HfPtS4 (P2/m) (-3% uniaxial strain along [001]) was studied in PBE+D3(BJ), where its lowest optical phonon at the zone centre (negative if imaginary) equals -83.10 cm⁻¹.
Within DFT-PBE, orthorhombic TiNiSi (Pnma) (at 3 GPa) is found to have a lattice constant a of 6.124 Å, a lattice constant b of 3.645 Å, a lattice constant c of 6.995 Å, a density of 5.728 g/cm³, a mean distance to the nearest neighbour of 2.389 Å and a shortest distance from Ti to its first shell of neighbours of 2.572 Å. Experimentally, TiNiSi (Pnma) has a = 6.139 Å (powder, Guinier X-ray diffraction, on the paper's own axes).
RhCo (P-3m1) (+1% uniaxial strain along [11-20]) was studied in PW91, where its computed band gap equals 0.00 eV.
A freestanding sheet of Zn2PBr (-0.75% uniaxial strain along a shortest lattice vector) was studied in r2SCAN+D3(BJ) (remark: doubtful), where its electron affinity equals 3.65 eV.
PbSnOCl2 (Pmmn) was studied in DFT-PBEsol, where its volume equals 22.4 Å³/atom.
Within AM05, InGa2SbBi2 (P3m1) (+0.75% biaxial strain in the (0001) plane) is found to have a density of states within about 0.2 eV of the Fermi level of 0.073 states/eV per atom.
Within PET-OMat-S (machine-learned potential), CdMnTe2 (Pmmm) is found to have a volume of 26.9 Å³/atom.
Cs2Zn3ZrF12 (R-3m) (+3.6% biaxial strain in the (0001) plane) was studied in DFT-PBE, where its energy relative to the unstrained cell equals 12.22 meV/atom and its mean in-plane stress, positive in tension equals 2.906 GPa.